DFT results

Crystal & Space group & experimental value & Method & Formation enthalpy [eV/atom] \\
\hline
CdF$_{2}$ & P$\bar{3}$m1 & CdF2 (Fm-3m): formation enthalpy = -2.42 eV/atom (298 K, thermochemical tables) & r2SCAN+rVV10 & -2.39 \\
Cl$_{2}$MoPo & C2/m & - & r2SCAN+U+rVV10 & -0.84 \\
AlPtSr & Pnma & - & r2SCAN & -0.89 \\
Fe2VS3 & C2/c & - & r2SCAN & -0.72 \\
elpasolite BiF$_{6}$NaRb$_{2}$ & - & - & r2SCAN+rVV10 & -2.87 \\
LiPt$_{7}$ & Fm$\bar{3}$m & - & r2SCAN & -0.27 \\
BrClZn & Pmm2 & - & r2SCAN+rVV10 & -1.21 \\
BeMnTe$_{4}$Zn$_{2}$ & I$\bar{4}$2m & - & r2SCAN+rVV10 & -0.50 \\
ErKTe$_{2}$ & R$\bar{3}$m & - & rev-vdW-DF2 & -1.40 \\
LaRh2Sb2 & P4/nmm & - & r2SCAN & -0.94 \\
SrPdTeF & P4/nmm & - & r2SCAN & -2.11 \\
BaAu2Se2 & P41212 & - & r2SCAN & -1.02 \\
Cr$_{2}$F$_{3}$Fe$_{2}$O$_{5}$ & Amm2 & - & r2SCAN+U & -2.17 \\
Co$_{4}$Cu$_{3}$O$_{12}$Y & Im$\bar{3}$ & - & r2SCAN+U & -1.38 \\
BaLaNO & P2$_{1}$/c & - & PBE & -1.86 \\
Li2Mn(SO4)F2 & P-1 & - & r2SCAN+U & -2.36 \\